First-principles data

With DFT (r2SCAN), we obtain for OsRuTe4 (P2/m) a volume of 23.2 Å³/atom. Calculations on Al9Ca2Ir3 (Cmcm) with DFT (r2SCAN) yield a volume of 16.9 Å³/atom. In experiments on it, the volume is 16.87 Å³/atom (293 K, diffraction). Calculations on LiNi2O4 (Imma) with r2SCAN+U yield a volume of 9.2 Å³/atom. With r2SCAN+rVV10, we obtain for C16H18CuN4O12 (P-1) a volume of 8.7 Å³/atom. Calculations on La3Os (Pnma) with DFT (r2SCAN) yield a volume of 31.4 Å³/atom. With DFT (r2SCAN), we obtain for LaMg2Rh2 (I4/mmm) a volume of 20.4 Å³/atom. Calculations on Al2AuRh (Amm2) with DFT (r2SCAN) yield a volume of 15.3 Å³/atom. Calculations on C12H14MoO3Si (P-1) with r2SCAN+rVV10 yield a volume of 10.4 Å³/atom. Calculations on C12H8CdN10S2 (Aea2) with r2SCAN+rVV10 yield a volume of 12.3 Å³/atom. Calculations on Cu5O2(SeO3)2Cl2 (P21/c) with r2SCAN+U yield a volume of 14.3 Å³/atom. In the lab, it shows a volume of 13.49 Å³/atom (diffraction). With DFT (r2SCAN), we obtain for Pt2Ti2Zn (P4/mbm) a volume of 16.2 Å³/atom. With r2SCAN+rVV10, we obtain for CeGdS2Se4 (Amm2) a volume of 22.6 Å³/atom.